According to PBEsol, CaO (external pressure of 4 GPa) (remark: without LO-TO splitting) has an ω_max(Γ) of 300 cm-1. When CaO (Fm-3m) at ambient pressure is measured, the highest zone-centre phonon is 311 cm⁻¹.
According to PBEsol, VSi (No. 198) (remark: without LO-TO splitting) has an ω_max(Γ) of 474 cm-1.
According to PET-OMat-S (machine-learned potential), IrPt5Ni3 (P31m) has a ΔE_f of -0.02 eV per atom.
At the r2SCAN level, AlGaInAs3 (No. 156) (uniaxial [0001] strain of -3%) shows a unit-cell edge length a of 4.137 Å, a lattice constant c of 9.805 Å, a crystallographic density D_x of 4.984 g/cc, a ⟨d_NN⟩ of 2.456 Å, a min. In–1NN distance of 2.568 Å and a distance from In to its farthest first-shell neighbor of 2.595 Å.
According to rVV10, gray As (R-3m) (-3% uniaxial strain along [11-20], other dimensions held) (remark: without LO-TO splitting) has an ω_max(Γ) of 253 cm-1. Experimentally, unstrained As (A7, R-3m) has a highest zone-centre phonon of 257 cm⁻¹ (A1g mode, approximate, Raman spectroscopy).
At the HSE06 level, In3CuCo (No. 156) ((11-20) in-plane biaxial strain of +2%) shows a computed energy gap of 0.00 eV.
At the PBEsol level, Mg2Sc2Ag3 (R-3m) shows a computed energy gap of 0.00 eV.
According to LDA, SnPb3O6 (No. 148) (uniaxial [11-20] strain of +2%, laterally clamped) has an energy relative to the unstrained structure of 3.437 meV atom⁻¹ and a uniaxial stress (tension positive) of 3.897 GPa.
According to PBEsol, ordered K0.75Rb0.25SrBi (No. 107) has a volume per atom of 45.0 A^3/atom.
At the HISS level, Ga2IrSc (No. 63) (external pressure of 6 GPa) shows a computed energy gap of 0.00 eV.
According to PBEsol, GaAl3Sb4 (Cm) has a shear sound speed (polycrystalline) of 2.513 km/s and a Θ_D (elastic) of 270.6 K.
According to HSE06, SnBaN2 (No. 129) has a computed smallest direct gap of 1.119 eV.
At the rVV10 level, MnSF (No. 156) (remark: not the ground state) shows a volume per atom of 16.4 A^3/atom.
According to PET-MAD-S 1.6 (machine-learned potential), LiInP (P-3m1) (remark: without LO-TO splitting) has an ω_max(Γ) of 371 cm-1.
At the HSE06+D3 level, SbF3 (Ama2) (at 1.5 GPa) shows a computed energy gap of 5.65 eV. When SbF3 (Ama2) at ambient pressure is measured, the optical gap is 4.3 eV (UV-vis-NIR absorption edge).
At the PET-OMat-S+D3(BJ) (machine-learned potential) level, ordered Ga0.25Al0.75As (No. 215) ((001) in-plane biaxial strain of -1.5%) shows a mean κ_lat (T = 300 K) of 41.90 W/m-K, a κ_lat ⊥ c at 300 K of 41.19 W/m-K, a κ_L along the c axis at 300 K of 43.32 W/m-K and a mean κ_lat of the monoisotopic crystal at T = 300 K of 42.34 W/m-K.
At the PET-OMat-S+D3(BJ) (machine-learned potential) level, Al2S3 (No. 9) shows a volume per atom of 20.9 A^3/atom.
At the LDA level, SnGeSi (No. 12) ((100) in-plane biaxial strain of -2.4%) shows a volume per atom of 23.4 A^3/atom.
At the PBEsol level, ZrTi2Co6Sn3 (Immm) shows a bulk modulus B_0 of 181 GPa.
At the LDA level, Hf2TiNbGe2 (P-4m2) shows a volume per atom of 17.1 A^3/atom.
At the BLYP level, Na2Pd3O4 (Immm) (-2% uniaxial strain along [001]) shows an energy relative to the unstrained structure of 1.656 meV atom⁻¹ and a uniaxial stress (tension positive) of -2.076 GPa.
At the DD-r²SCANH level, GaTlMg2Li2O6 (No. 5) ((001) in-plane biaxial strain of -0.75%) shows a computed smallest direct gap of 4.714 eV.
At the rVV10 level, ordered SnS1.5Te0.5 (No. 6) shows a ΔE_f of -0.35 eV per atom.
At the PBEsol level, ordered Y2Hf0.5Zr0.5Zn3 (No. 12) (remark: without LO-TO splitting) shows an ω_max(Γ) of 187 cm-1.